Calculations on C28H28CdCl2N8 (P-1) with r²SCAN+rVV10 yield a hull distance of 188 meV per atom, an E_coh of 4.91 eV atom⁻¹ and a volumetric mass density of 1.64 g/cc. Calculations on Mg5Al2 (C2/m) with DFT (r2SCAN) yield a mean Bader atomic volume of magnesium of 9.4 Å^3 and a mean Bader atomic volume of aluminum of 48.0 Å^3. Calculations on Mn2Zn3Ga (C2/m) with DFT (r2SCAN) yield a mean atomic volume of 14.4 Å3/atom. With r²SCAN+rVV10 shifted to the HSE06 gap, we obtain for C3H14Cl5N (Cc) an E_onset (direct absorption, α = 1/μm) of 7.30 eV, a theoretical absorption onset energy minus bandgap of 0.06 eV, an E_onset (direct absorption, α = 10/μm) of 7.63 eV, an α at 589 nm (direct transitions only) of 0.00 per μm and an ideal PCE at 0.5 μm absorber thickness (direct transitions only) of 0.0 %. With r²SCAN+U, we obtain for Fe3V2W(PO4)6 (R3) a mean atomic volume of 12.3 Å3/atom. With r²SCAN+U shifted to the HSE06 gap, we obtain for NaMn3(HPO4)2(PO4) (C2/c) an E_onset (direct absorption, α = 1/μm) of 6.10 eV, a theoretical absorption onset energy minus bandgap of 1.18 eV, an E_onset (direct absorption, α = 10/μm) of 7.67 eV, an α at 589 nm (direct transitions only) of 0.00 per μm and an ideal PCE at 0.5 μm absorber thickness (direct transitions only) of 0.0 %. Calculations on UMn4Al8 (I4/mmm) with DFT (r2SCAN) yield a reflectance at 450 nm of 48 %, a reflectance at 550 nm of 51 %, a reflectance at 633 nm of 54 % and a reflectance at 650 nm of 55 %. Calculations on CoSnO3 (R3c) with r²SCAN+U yield an average spin moment per Co atom including induced moments of 3 μ_B. With DFT (r2SCAN), we obtain for SrCaGe2N4 (I-4) an average Bader charge of Sr of 1.49 e, an average Bader charge of Ca of 1.51 e, an average Bader charge of Ge of 1.99 e and an average Bader charge of N of -1.74 e. Calculations on TiTa2C2 (C2/c) with DFT (r2SCAN) yield a bare conduction-electron plasma energy Ep of 3.77 eV, a minimum unscreened plasma energy over polarizations of 2.95 eV, a lowest-energy plasmon of 22.97 eV, a solar absorptivity of the opaque material of 46 %, a daylight transmittance of a 10 nm film of 24 % and a width of the hyperbolic frequency range of 0.00 eV. With DFT (r2SCAN), we obtain for CaIr2O6 (Pnma) a plasma energy ħω_p of 0.55 eV, a r.m.s. Fermi speed of 0.90 ×10⁵ m/s, a resistivity–mean free path product (ρλ) of 169 ×10⁻¹⁶ Ω m², a minimum plasma frequency of 0.30 eV, a maximum plasma energy ħω_p of 0.80 eV and a resistivity–mean free path product along the best axis of 89.3 ×10⁻¹⁶ Ω m². With r²SCAN+rVV10, we obtain for KNa4GeAs3 (Pnma) an electron effective mass along a of 0.49 m0, a me* along c of 0.51 m0 and a b-axis electron effective mass of 0.63 m0. With DFT (r2SCAN), we obtain for Ag15In4Ga (P4/mmm) a mean Bader atomic volume of silver of 18.2 Å^3, a mean Bader atomic volume of indium of 18.4 Å^3 and a mean Bader atomic volume of gallium of 15.8 Å^3. With DFT (r2SCAN), we obtain for Na2CdPt2O6 (C2/m) a formation energy per atom of -1.12 eV atom⁻¹. Calculations on Ba2ZnBiP (P21/m) with r²SCAN+rVV10 shifted to the HSE06 gap yield a theoretical absorption onset energy minus bandgap of 0.36 eV, an E_onset (direct absorption, α = 10/μm) of 1.66 eV, an α at 589 nm (direct transitions only) of 36 per μm and an ideal PCE at 0.5 μm absorber thickness (direct transitions only) of 20.2 %. Calculations on PrNi2P2 (I4/mmm) with DFT (r2SCAN) yield a G-modulus of 84.0 GPa, a Young's modulus of 207 GPa, a negative ratio of transverse to axial strain of 0.24, a volumetric mass density of 7.08 g/cc, a bulk modulus under hydrostatic loading of 128 GPa and a universal elastic anisotropy index of 0.51. Calculations on FeAl2 (Cmcm) with DFT (r2SCAN) yield a formation energy per atom of -0.19 eV atom⁻¹. In experiments on FeAl2 (P-1), the formation enthalpy is -81.46 kJ/mol (298 K). With r²SCAN shifted to the HSE06 gap, we obtain for Ag3SnF7 (Cm) a n(589 nm) nearly ⊥ bc of 1.68, a refractive index along the b axis at 589 nm of 1.69 and a RI at 589 nm (5° from the c axis) of 1.69. Calculations on LaMn3Rh4O12 (Im-3) with r²SCAN+U yield a largest on-site spin moment (sphere-integrated) of 3.38 μ_B. With r²SCAN shifted to the HSE06 gap, we obtain for KTeO2Br (P21/m) a long-wavelength index of refraction of 1.93, a clamped-ion dielectric permittivity ε(∞) of 3.73, an index of refraction at 589 nm of 2.00, a birefringence Δn at long wavelengths of 0.195, an optical anisotropy Δn (589 nm) of 0.235 and a Vd of 17. Calculations on Tl2HfSi2O7 (P21/m) with DFT (r2SCAN) yield a hull distance of 0.0 meV per atom, an E_coh of 6.02 eV atom⁻¹, a volumetric mass density of 7.18 g/cc and a spin-orbit-corrected formation energy per atom of -2.679 eV atom⁻¹. With r²SCAN+U, we obtain for CuFeP2O7 (P1) a hole band mass in a direction inclined at 5° to [001] of 10 m0 and a hole effective mass at 14° from the normal to the bc plane of 24 m0. With r²SCAN+U+rVV10, we obtain for RbK2MnCl6 (P21/c) a formation energy per atom of -1.85 eV atom⁻¹. With DFT (r2SCAN), we obtain for K3GdTe2O9 (P63/mmc) a mean atomic volume of 15.2 Å3/atom. Calculations on Rb2MnU3O11 (R-3c) with r²SCAN+U yield a mean atomic volume of 15.1 Å3/atom. Measurements on it find a volume of 14.92 Å³/atom (296 K, diffraction). Calculations on NiC4O4·4H2O (C2/c) with r²SCAN+U+rVV10 yield a bandgap pressure coefficient αP of -122 meV/GPa, a theoretical ∂Eg/∂(ln V) of 3.07 eV, a theoretical dE_g^dir/d ln V of 3.07 eV, a d ln μ/d ln V of the magnetic moment μ of -0.01 and a bulk modulus under hydrostatic loading of 25.1 GPa. Calculations on LiTlZrF6 (P-31c) with DFT (r2SCAN) yield a theoretical VBM–CBM gap of 5.89 eV. Calculations on PbNpOsO6 (P-31c) with r²SCAN+U yield a per-atom electron population of the occupied Pb(6s) states of 1.9, a centre of gravity of the occupied Pb 6s states with respect to the top of the valence band of -6.12 eV, a per-atom electron population of the occupied Pb(6p) states of 0.8, a centre of gravity of the occupied Pb 6p states with respect to the top of the valence band of -4.21 eV, a per-atom electron population of the occupied Np(6d) states of 1.5 and a centre of gravity of the occupied Np 6d states with respect to the top of the valence band of -4.67 eV. With DFT (r2SCAN), we obtain for La2Pd4GeAs3 (P-4m2) an imaginary dielectric function ε2 (interband only) at 3 eV of 11 and an imaginary dielectric function ε2 (interband only) at 5 eV of 7.5. Calculations on Sb3AsTe6 (P21/m) with r²SCAN+rVV10 yield an elastic constant C46 of 6.0 GPa. Calculations on BiCrCl6 (C2) with r²SCAN+U+rVV10 yield a hull distance of 30 meV per atom, a volumetric mass density of 3.69 g/cc and a spin-orbit-corrected formation energy per atom of -1.203 eV atom⁻¹. With DFT (r2SCAN), we obtain for Ti3WRu2 (P4/mmm) a mean atomic volume of 14.9 Å3/atom.